Simulation summary

TiZr2Se3Te2S (space group #8) | SevenNet-0 (machine-learned potential) (remark: doubtful: it includes the strain energy of another functional's geometry) | enthalpy of formation: -1.15 eV per atom
Lu2Pt3PdGa2 (space group #156) | GGA-PBEsol | volume: 17.7 Å^3/atom
Ti3VRu2Si4 (space group #38), uniaxial strain ∥ [010]: +3% | vdW-DF | calculated band gap: 0.00 eV
Mn2AlAu (space group #123) | LDA | volume: 13.4 Å^3/atom
NbPd (space group #10) | r²SCAN | crystal density: 10.27 g/cc | mean nearest-neighbour distance: 2.790 Å | unit-cell parameter a: 5.007 Å | b-axis lattice constant: 2.799 Å | unit-cell edge length c: 7.046 Å | conventional unit cell angle β: 101.7 deg
Pt2Ni (space group Cmcm) | AM05 | average DOS within approximately ±0.2 eV of the Fermi level: 1.530 states/eV per atom | spin polarisation near the Fermi level: -44.12 % | largest on-site spin moment: 0.727 μB
NiAu2AgIn2 (space group #160) | PET-OMat-S (machine-learned potential) | volume: 21.2 Å^3/atom
anatase titania, (001) plane strained biaxially by -3%, remaining dimensions unchanged | GW (G0W0@PBE) | calculated direct band gap: 4.266 eV; vs observed: unstrained TiO2 (anatase, I41/amd): smallest direct gap 3.98 eV (experiment quoted from earlier work)
Mg3Cu2In2 (space group #166) | r²SCAN | calculated band gap: 0.00 eV
Mn2NiGaN (space group #123) | r²SCAN-L | net magnetization: 0.76 μ_B/atom
D022 tantalum trialuminide | GW (G0W0@PBE) | average DOS within approximately ±0.2 eV of the Fermi level: 0.140 states/eV per atom
La4SnPbGe4 (space group P4/m) | r²SCAN | average DOS within approximately ±0.2 eV of the Fermi level: 0.435 states/eV per atom
Pt5CuSi (space group P4/mmm) | SG4 | B_0: 246 GPa
RhCuF6 (space group #12), ordered, space group C2/m, 33% unlike pairs | r²SCAN+rVV10 | net magnetization: 0.25 μ_B/atom
Ba2SnTiO6 (space group Fm-3m), -3% uniaxial strain along [110] | r²SCAN | calculated band gap: 3.43 eV
Sr3AsClBr2 (space group #123) | GGA-PBEsol | calculated direct band gap: 1.379 eV
C20H16Br2 (space group #2) | r²SCAN+D4 | conduction-band effective mass: 1.62 mₑ
Zr6CrSb2 (space group #189) | GGA-PBEsol | second-order elastic constant C33: 166.7 GPa | second-order elastic constant C44: 72.59 GPa | Voigt-Reuss-Hill Poisson ratio ν_VRH: 0.314 | longitudinal wave velocity of the polycrystalline aggregate: 5.010 km s⁻¹ | shear sound speed (polycrystalline): 2.609 km s⁻¹ | Debye temperature derived from elastic moduli: 316.1 K
ZrCdMg2 (space group #123) | GGA-PBEsol | average DOS within approximately ±0.2 eV of the Fermi level: 0.808 states/eV per atom | mean Fermi velocity ⟨v_F⟩: 3.686 10⁵ m/s | G_Hill: 29.77 GPa | Young's modulus (Voigt–Reuss–Hill average): 78.01 GPa | second-order elastic constant C11: 85.76 GPa | second-order elastic constant C12: 74.57 GPa
Heusler TiCo2Al (space group #225) | LAK (remark: doubtful) | volume: 12.8 Å^3/atom
C6H16CoN10O8 (space group #2) | optPBE-vdW | largest on-site spin moment: 2.638 μB
CaZrO3 (space group R-3c) | rSCAN | calculated band gap: 4.52 eV
W7Ge (space group #139) | LDA | average DOS within approximately ±0.2 eV of the Fermi level: 0.536 states/eV per atom
Ta3Pd2 (space group I4/mmm) | EAM (force field) | G_Hill: 50.52 GPa | Young's modulus (Voigt–Reuss–Hill average): 138.0 GPa | second-order elastic constant C11: 206.6 GPa | second-order elastic constant C12: 155.9 GPa | second-order elastic constant C13: 155.5 GPa | second-order elastic constant C33: 196.5 GPa
lanthanum copper oxysulfide (LaCuOS) (space group #129) | r²SCAN | conduction-band effective mass: 0.62 mₑ
Mo2Co3 (space group R-3m), on the lattice of Fe2Co3 | PBEsol+DMFT | max. long-lived d moment (PM state): 0.666 μB | largest instantaneous d-shell magnetic moment: 1.748 μB | quasiparticle mass enhancement: 1.679
delafossite AgInO2 (space group R-3m) | GGA-PBEsol | enthalpy of formation: -1.11 eV per atom
La2MnZnAs2S2 (space group #115), +1% equibiaxial strain in (100) | GGA-PBEsol | net magnetization: 0.00 μ_B/atom
yttrium trifluoride (YF3) (space group #59) | HLE17 | conduction-band effective mass: 4.22 mₑ
Sc4In2BN7 (space group #107) | r²SCAN | crystal density: 5.405 g/cc | mean nearest-neighbour distance: 2.004 Å | unit-cell parameter a: 3.251 Å | unit-cell edge length c: 30.12 Å | ⟨d⟩ from the B site to its 6 NNs: 2.062 Å
MgV2S4 (space group #58) | HSE | crystal density: 3.744 g/cc | mean nearest-neighbour distance: 2.357 Å | unit-cell parameter a: 5.509 Å | b-axis lattice constant: 12.71 Å | unit-cell edge length c: 3.224 Å | ⟨d⟩ from the V site to its 6 NNs: 2.349 Å
C16H10CdN4S4 (space group C2) | HSE06+D3(BJ) | calculated direct band gap: 3.743 eV